First-principles data

Calculations on the (010) surface of Pb2TiSnO6 in Amm2 (16.0 Å film) with DFT (LDA) yield a computed band gap of 1.92 eV.

With PBE0, we obtain for Al3NP2 in Pm a computed band gap of 2.02 eV.

Calculations on the (110) face of orthorhombic tridymite (O2Si) in C2221 (4.4-Å-thick slab) with PBE0@PBE yield a computed band gap of 8.11 eV. In experiments on bulk O2Si (phase not stated), the band gap is 9.0 eV (indirect).

With r2SCAN+D3(BJ), we obtain for MgZnCl4 (magnesium zinc chloride) in P2/m a computed band gap of 5.03 eV.

With PW91, we obtain for the (110) surface of Ba2AgSb in Fm-3m (8.7 Å film) (remark: doubtful: the gap is so narrow that the bands may be crossed or inverted) a computed band gap of 0.11 eV.

With DFT-HSE06, we obtain for BiSbSe2Te in R3m (remark: doubtful: the step to a band edge, which was taken from another method's bands, may not hold here) a computed band gap of 0.15 eV. When BiSbSe2Te (alloy, R-3m) is measured, the band gap is 0.16 eV (300 K, onset of infrared transmittance).

With RPBE, we obtain for the (110) face of RuCoSi2 (ruthenium cobalt silicide) in P4/mmm (4.1-Å-thick slab) a computed band gap of 0.00 eV.

With HSE06@PBE, we obtain for the (11-20) face of wurtzite GeSi (H-passivated thin film, t = 9.9 Å) a computed band gap of 1.93 eV. Experimentally, Si0.5Ge0.5 (alloy, amorphous) has an optical gap of 1.43 eV (film, hydrogenated a-Si,Ge:H, about 50 at.% Ge, magnetron sputtered, Tauc plot).